Simulation summary

compound & space group & system & experiment & theory & remark & result \\
\hline
Cd1 Te2 Zn1 & P3m1 & Al substituting for Cd (AlCd) (site 1 of 2), 1 in 8 & - & PBEsol & - & substitution energy E_sub 0.89 eV \\
Ru & - & (0001)-oriented film, about 11 Å thick, with Pt for the outermost Ru & - & BLYP & - & workfunction 5.13 eV \\
Fe3Ni2 & Immm & (001) surface, 20.0 Å film & - & MEAM (force field) & - & surface energy σ 2.19 J/m2 \\
Al2 Co1 Mn1(110) slab & P4/mmm & 7.9 Å film & - & PBEsol & - & magnetization M 0.68 μB/atom \\
1T-PdTe2(10-10) slab & - & 17.7 Å film & - & LDA & - & DOS near E_F (about ±0.2 eV) 0.447 states/eV per atom \\
As4 Nb1 Ta1(010) slab & Cm & 6.7 Å film & - & PBEsol & - & surface energy σ 1.81 J/m2 \\
In2 S1 Se1 & R3m & - & - & PBE+D3 & - & harmonic mean of the directional hole effective masses 0.211 m0 \\
Pb2 S1 Se1(100) slab & P4/nmm & 6.4 Å film & bulk PbS0.5Se0.5 (alloy, Fm-3m): band gap 0.33 eV (300 K) & HSE06@PBE & - & calculated minimum vertical band gap 1.442 eV \\
Ag3 Al4 & I4/mmm & neutral Al monovacancy (VAl) (next to 4 Ag and 8 Al), 35-atom cell & - & PBEsol & - & average outward displacement of the defect's nearest neighbors -0.046 Å; largest displacement of a host atom 0.058 Å \\
C1 N5 Nb3 Ta3 & P4mm & - & - & PBE & - & DOS near E_F (about ±0.4 eV) 0.398 states/eV per atom \\
monoclinic ZrO2 & P21/c & (001) surface, 7.8 Å film & - & PBE & - & ionisation energy 7.11 eV \\
Pb5 S4 Se1 & Immm & - & - & PET-OMAD-S (machine-learned potential) & - & cell volume per atom 26.3 Å³/atom \\
F4 Ga1 K1(100) slab & I-4m2 & 3.7 Å film & - & LAK & - & E_vac − E_CBM 3.05 eV \\
Ge3 Se4 Sn1 & P21/m & two-dimensional crystal, 2 layers & - & rev-vdW-DF2 & - & E_vac − E_CBM 3.92 eV \\
TaSiAs & P4/nmm & Zr substituting for Ta, 12.5% Zr & - & r2SCAN & - & DOS near E_F (about ±0.4 eV) 0.234 states/eV per atom \\
tetragonal double perovskite Sr2GaSbO6(100) slab & - & 5.5 Å film & - & WC & - & ionisation energy 4.98 eV \\
Ge1 Si1 W1 & Amm2 & - & - & PBE & doubtful: it includes the strain energy of another functional's geometry & heat of formation -0.07 eV/atom \\
Mo1 Se1 Te1 & P63mc & two-dimensional crystal, 4 layers & - & LDA & doubtful: the k-points may have missed a band edge, or a crossing of bands & E_vac − E_CBM 3.65 eV \\
Ge3 Si2 Sn3 & Cm & - & - & PW91 & doubtful: it includes the strain energy of another functional's geometry & mixing energy relative to Ge3Si5 and Ge3Sn5 in the Cm structure 44.19 meV atom⁻¹ \\
Al6 As3 N1 P2 & P31m & Sn substituting for Al (SnAl) (site 1 of 3), 1 in 18 & - & MACE-MPA-0+D3(BJ) (machine-learned potential) & - & substitution energy E_sub 1.24 eV \\
Ba1 O2 Sr1(110) slab & P4/mmm & 5.4 Å film & - & WC & doubtful & calculated band gap E_g 2.78 eV \\
Be1 Mg2 S5 Zn2 & R3m & As substituting for S (AsS) (next to 1 Be and 3 Zn), 1 in 20 & - & r2SCAN & doubtful: it includes the strain energy of another functional's geometry & substitution energy E_sub 2.91 eV \\
hexagonal NiS & - & - & volume 13.71 Å³/atom (300 K, diffraction) & LDA & - & cell volume per atom 12.3 Å³/atom \\
Al1 N5 Sc4(110) slab & I4/mmm & 4.5 Å film & - & LDA & - & calculated minimum vertical band gap 0.677 eV \\